Task: estimate the MACE-MPA-0 (machine-learned potential) result for a (101) slab of FeRh4 intermetallic (I4/mmm, no. 139) (7.9 Å thick) (remark: not the ground state).
Answer: surface formation energy 2.35 J m⁻²

Q: What does DFT (r2SCAN) give for Rb3KSn2I12 (rubidium potassium tin iodide) (P1, no. 1)?
A: The atomic volume is 44.1 Å³ per atom.

Q: What does EAM (force field) give for a (110) slab of TaFe intermetallic (Pm-3m, no. 221) (4.3 Å thick)?
A: The surface formation energy is 2.27 J m⁻².

Task: estimate the DFT (r2SCAN) result for a neutral carbon antisite on the nitrogen site (site 1 of 2) in ZrHf5C4N2 (P3m1, no. 156) (periodic cell with 48 atoms).
Answer: DOS near E_F (about ±0.4 eV) 0.164 states/eV per atom

In experiments on undoped AgInO2 (3-layer polytype, R-3m), the band gap is 2.05 eV (powder, diffuse reflectance).
Q: What does B3PW91 give for an aluminum-for-indium substitution in delafossite silver indium oxide (1/7 substitution)?
A: The calculated maximum bandgap in the neighbourhood of the Fermi energy is 2.112 eV and the calculated electronic gap between occupied and empty levels is 2.112 eV.

Task: estimate the DFT (PBEsol) result for a (010) slab of AgInTe2 (silver indium ditelluride) (Pna21, no. 33) (13.6 Å thick).
Answer: surface formation energy 0.25 J m⁻²

Task: estimate the DFT (PBEsol) result for a (010) slab of Y2Ni2Sn intermetallic (roughly 11 angstroms thick).
Answer: DOS near E_F (about ±0.2 eV) 0.735 states/eV per atom

Task: estimate the rev-vdW-DF2 result for BaMg intermetallic (P4/mmm, no. 123).
Answer: DOS near E_F (about ±0.2 eV) 0.861 states/eV per atom and mean Fermi velocity ⟨v_F⟩ 5.005 10⁵ m/s

Task: estimate the hybrid DFT (HSE06) result for the (010) surface of Sc3CoAg2 (Cmmm) (6.8 Å film).
Answer: calculated band-gap energy 0.00 eV

Task: estimate the DFT (PBEsol) result for a (010) slab of RuSc2GeSi (C2/m, no. 12) (4.0 Å thick).
Answer: electron work function 4.06 eV

Task: estimate the DFT (PBEsol) result for Pd4Bi3 (I4/mmm).
Answer: DOS near E_F (about ±0.2 eV) 0.326 states/eV per atom, Hill-averaged shear modulus G_H 26.52 GPa, modulus of elasticity (Hill average) 74.05 GPa, C11 142.4 GPa, C12 112.6 GPa and C13 99.53 GPa

Q: What does DFT (r2SCAN) give for a neutral antimony antisite on the calcium site in Ca2Pd4InSb3 (calcium palladium indium antimonide) (P-4m2, no. 115) (periodic cell with 30 atoms)?
A: The DOS near E_F (about ±0.4 eV) is 0.437 states/eV per atom.